Computed values

Calculations on Ga2 In2 P1 Sb3 [R3m] with PBE yield a ΔHf of -0.1 eV/atom.
With WC, we obtain for As1 Fe3 Ni1 P1 [Pmn21] (remark: doubtful: it includes the strain energy of another functional's geometry) a ΔHf of -0.3 eV/atom.
With PBE, we obtain for Ge2 Hf1 O8 Ti1 [I-4m2] a ΔHf of -2.4 eV/atom.
Calculations on Hf1 S4 Sn1 [Imma] with PBE yield a ΔHf of -0.9 eV/atom.
Calculations on In3 N4 Y1 [P21/m] with PET-OMat-S (machine-learned potential) yield a ΔHf of -0.3 eV/atom.
Calculations on Ag1 In4 Ni1 [I422] with PBE yield a ΔHf of 0.0 eV/atom.
With r²SCAN, we obtain for Sn4Te3S [Pm-3m] a ΔHf of -0.2 eV/atom.
With PBE, we obtain for Al1 In2 N12 Sc9 [C2/m] (remark: doubtful: it includes the strain energy of another functional's geometry) a ΔHf of -1.7 eV/atom.
Calculations on Li1 Na1 O6 V2 [C2/c] with WC (remark: doubtful: it includes the strain energy of another functional's geometry) yield a ΔHf of -2.3 eV/atom.
With PBEsol, we obtain for Hf1 S2 Se2 Sn1 [P1] a ΔHf of -0.8 eV/atom.
With PBEsol, we obtain for Sn4 Sr1 [Cmcm] a ΔHf of -0.4 eV/atom.
Calculations on Ba1 Cu1 H6 In1 [F-43m] with MACE-MPA-0 (machine-learned potential) yield a ΔHf of -0.1 eV/atom.
With SevenNet-0 (machine-learned potential), we obtain for C1 Ge3 Si3 Sn1 [Cm] a ΔHf of 0.2 eV/atom.
Calculations on Si8 Ta1 Ti2 V1 [C222] with SevenNet-l3i5 (machine-learned potential) yield a ΔHf of -0.5 eV/atom.
Calculations on ordered Cd0.5Hg0.5Te [Cm] with MACE-MPA-0 (machine-learned potential) yield a ΔHf of -0.3 eV/atom.
With PBE, we obtain for MoTe2 [Pa-3] a ΔHf of 0.1 eV/atom. Experiment gives MoTe2 (P21/m) a formation enthalpy of -84 kJ/mol (powder, 298.15 K, quoted from O'Hare and Hope).
With PET-OMat-S+D3(BJ) (machine-learned potential), we obtain for Ga1 In3 Se2 Te2 [Cm] a ΔHf of -0.4 eV/atom.
Calculations on Al4 La3 O12 Y1 [Im-3m] with PBE yield a ΔHf of -3.2 eV/atom.
Calculations on Au1 In1 Sn1 [C2/m] with PBE yield a ΔHf of -0.1 eV/atom.
Calculations on Se3 Si1 Zn1 [R3c] with PBE yield a ΔHf of -0.2 eV/atom.
Calculations on Mo1 Nb1 W1 [Fmm2] with PET-OMat-S (machine-learned potential) yield a ΔHf of -0.1 eV/atom.
Calculations on Ru2 Si3 W1 Zr3 [Amm2] with PBEsol yield a ΔHf of -0.9 eV/atom.
With PBE, we obtain for Ni2SiGe [Pmc21] a ΔHf of -0.4 eV/atom.
With WC, we obtain for Cd2 Mg3 Te6 Zn1 [Cm] a ΔHf of -0.6 eV/atom.